Computed values

According to r²SCAN, Be2(BO3)(OH) (space group Pbca) has an ε_inf of 2.54.
In experiments on TiSi2 (Fddd), the bulk modulus is 148.9 GPa (single crystal, Hill average of Nakamura's measured elastic constants). According to rVV10, C54 TiSi2 (space group Fddd, #70) has an incompressibility of 136 GPa.
Measurements on Th2S3 (Pnma) find a volume of 23.61 Å³/atom (diffraction). At the r2SCANh level, orthorhombic Th2S3 (space group Pnma, #62) shows an average volume per atom of 23 Å³ per atom.
At the BLYP level, EuGa2Se4 (space group Fddd) shows a formation energy of -1.0 eV atom⁻¹.
In experiments on PbS (Fm-3m), the formation enthalpy is -100.4 kJ/mol (298 K). According to PET-MAD (a learned potential that was trained on r2SCAN), at its own relaxed structure and not DFT's, galena (PbS) has a formation energy of -0.7 eV atom⁻¹.
As measured, AgInS2 (I-42d) has a volume of 24.16 Å³/atom (diffraction). At the r2SCAN+D3 level, chalcopyrite AgInS2 (space group I-42d, #122) shows an average volume per atom of 24 Å³ per atom.
At the r2SCANh level, monoclinic TaCl4 (space group C2/m, #12) shows a calculated electronic band gap of 2.1 eV.
As measured, ZnCr2O4 (Fd-3m) has a = 8.31 Å (cubic spinel). According to SCAN, cubic ZnCr2O4 (space group Fd-3m, #227) has a unit-cell edge length a of 8.304 angstrom.
When P4S3 (Pnma) is measured, the formation enthalpy is -155 kJ/mol (298 K, relative to red phosphorus). According to MS2, alpha-P4S3 has a formation energy of -0.1 eV atom⁻¹.
Experiment gives Tl2Cd2(SO4)3 (P213) a volume of 14.69 Å³/atom (diffraction). According to HSEsol, langbeinite Tl2Cd2(SO4)3 has an average volume per atom of 15 Å³ per atom.
At the AM05 level, monoclinic Tl2BiP2S7 (space group C2/c, #15) shows a calculated electronic band gap of 2.0 eV.
At the vdW-DF-cx level, monoclinic KEuGeS4 (space group P2_1, #4) shows a Eu spin moment of 6.39 Bohr magnetons.
Measurements on K2CrO4 (Pnma) find a volume of 16.84 Å³/atom (diffraction). At the rVV10 level, K2CrO4 (space group Pnma) shows an average volume per atom of 16 Å³ per atom.
As measured, RbI (Fm-3m) has a volume of 49.21 Å³/atom (diffraction). At the r²SCAN level, rock-salt RbI (space group Fm-3m) shows an average volume per atom of 51 Å³ per atom.
Measurements on CsBr (Pm-3m) find a shear modulus of 8.8 GPa (cubic, polycrystal, 293 K), a Young's modulus of 22.39 GPa (CsCl structure, polycrystal, 298 K, Voigt-Reuss-Hill average of single-crystal constants, from single-crystal elastic constants), a Poisson's ratio of 0.27 (isotropic value compiled from measured elastic data), a C11 of 30.63 GPa (CsCl type, single crystal, 298 K) and a C44 of 7.5 GPa (single crystal, 293 K, ultrasonic). At the r²SCAN level, B2 CsBr shows a modulus of elasticity in shear (isotropic) of 9.34 GPa, an E_iso of 23.3 GPa, an aggregate Poisson's ratio of 0.249, a C11 of 30.6 GPa, a C33 of 30.6 GPa and a C44 of 8.2 GPa.
According to r2SCAN+D4, spinel ZnGa2O4 (space group Fd-3m) (remark: the highest of several) has an ωLO(Γ) of 676 cm^-1.